Computed values

Q: What does r2SCAN+rVV10 give for Ir<sub>2</sub>La<sub>2</sub>Ni in Immm?
A: The E<sub>form</sub> is -0.6 eV/atom.

Task: estimate the DFT (r2SCAN) result for AgH<sub>6</sub>RhTl<sub>2</sub> in P-3m1.
Answer: E<sub>form</sub> 0.1 eV/atom

Task: estimate the SCAN result for TiIrRuAl6 in P4mm (remark: doubtful: it includes the strain energy of another functional's geometry).
Answer: E<sub>form</sub> -0.5 eV/atom

Q: What does TPSS give for Ti3Ru2Cu in P4/mmm (remark: doubtful: it includes the strain energy of another functional's geometry)?
A: The E<sub>form</sub> is -0.5 eV/atom.

Task: estimate the DFT (PBEsol) result for S<sub>2</sub>TeZn<sub>3</sub> in P6<sub>3</sub>mc.
Answer: E<sub>form</sub> -0.6 eV/atom

Task: estimate the OFR2 result for Co<sub>2</sub>Ni<sub>5</sub>Pt in I4/mmm (remark: doubtful: it includes the strain energy of another functional's geometry).
Answer: E<sub>form</sub> 0.0 eV/atom

Q: What does DFT-LDA give for ClI<sub>5</sub>In<sub>2</sub>KSc in P1 (remark: doubtful: it includes the strain energy of another functional's geometry)?
A: The E<sub>form</sub> is -1.3 eV/atom.

Q: What does r2SCAN+rVV10 give for ordered Al<sub>0.5</sub>Ga<sub>0.5</sub>VO<sub>4</sub> in Cm?
A: The E<sub>form</sub> is -2.6 eV/atom.

Task: estimate the AM05 result for Pt<sub>4</sub>Ru<sub>2</sub>Sc<sub>3</sub>Zr<sub>3</sub> in I4/mmm.
Answer: E<sub>form</sub> -0.9 eV/atom

Task: estimate the hybrid DFT (HSE06) result for Cl<sub>4</sub>HgIn<sub>2</sub>Pb in C2/m.
Answer: E<sub>form</sub> -0.9 eV/atom

Q: What does PET-MAD-S 1.6 (machine-learned potential) give for AgAuRhSc in Pmmm?
A: The E<sub>form</sub> is -0.6 eV/atom.

Q: What does DFT (r2SCAN) give for InY<sub>5</sub> in P4/mmm?
A: The E<sub>form</sub> is -0.2 eV/atom.

In experiments on TiAl (P4/mmm), the formation enthalpy is -72.7 kJ/mol, or -0.377 eV per atom.
Q: What does RPA@r2SCAN give for γ-titanium monoaluminide?
A: The E<sub>form</sub> is -0.4 eV/atom.

Q: What does DFT-LDA give for Ge<sub>8</sub>PbSn<sub>3</sub> in P3m1?
A: The E<sub>form</sub> is 0.1 eV/atom.

Q: What does hybrid DFT (HSE06) give for Ni<sub>2</sub>RuW in P4/mmm (remark: doubtful: it includes the strain energy of another functional's geometry)?
A: The E<sub>form</sub> is 0.1 eV/atom.

Q: What does BLYP give for Co<sub>2</sub>PdSn<sub>4</sub> in R-3m?
A: The E<sub>form</sub> is 0.1 eV/atom.

Q: What does DFT-LDA give for PbB2HfSe6 in R-3?
A: The E<sub>form</sub> is -0.4 eV/atom.

Task: estimate the mBEEF result for GaLiMoOs in F-43m.
Answer: E<sub>form</sub> -0.3 eV/atom

Q: What does DFT (r2SCAN) give for ordered Ba<sub>0.25</sub>Ca<sub>0.75</sub>Se in P4/mmm?
A: The E<sub>form</sub> is -2.3 eV/atom.

Q: What does PET-OMat-S (machine-learned potential) give for SrCaSb4 in P-1?
A: The E<sub>form</sub> is -0.6 eV/atom.

Q: What does SevenNet-l3i5 (machine-learned potential) give for PdSn in Cmcm?
A: The E<sub>form</sub> is -0.5 eV/atom.

Task: estimate the DFT (PBEsol) result for ordered Ta<sub>0.5</sub>Nb<sub>0.5</sub>N in Fmmm.
Answer: E<sub>form</sub> -0.8 eV/atom

Task: estimate the DFT-LDA result for ordered Zr<sub>3</sub>Se<sub>1.5</sub>S<sub>0.5</sub> in Amm2 (remark: doubtful: it includes the strain energy of another functional's geometry).
Answer: E<sub>form</sub> -1.2 eV/atom

Task: estimate the MS-PBEl result for diindium monoxide in P6<sub>3</sub>mc.
Answer: E<sub>form</sub> -0.6 eV/atom

Q: What does MACE-MPA-0 (machine-learned potential) give for AgGeNO in Pmc21?
A: The E<sub>form</sub> is -0.5 eV/atom.

Task: estimate the DFT-LDA result for BaZrF6 in Fm-3m.
Answer: E<sub>form</sub> -4.1 eV/atom

Q: What does PET-OMat-S (machine-learned potential) give for ordered Cs<sub>0.5</sub>Rb<sub>0.25</sub>K<sub>0.25</sub>H in Cmmm?
A: The E<sub>form</sub> is -0.2 eV/atom.

Q: What does optB88-vdW give for GeHfMn in P-62m (remark: doubtful: it includes the strain energy of another functional's geometry)?
A: The E<sub>form</sub> is -0.5 eV/atom.

Q: What does hybrid DFT (HSE06) give for CaBe5P4 in P-3m1?
A: The E<sub>form</sub> is -0.5 eV/atom.

Task: estimate the DFT (r2SCAN) result for Bi2InO4F in C2/m.
Answer: E<sub>form</sub> -1.7 eV/atom

Q: What does PET-OMat-S (machine-learned potential) give for Ga5As4P in Imm2?
A: The E<sub>form</sub> is -0.3 eV/atom.

Task: estimate the PET-OMat-S+D3(BJ) (machine-learned potential) result for LiSbTe<sub>2</sub> in P4mm.
Answer: E<sub>form</sub> -0.4 eV/atom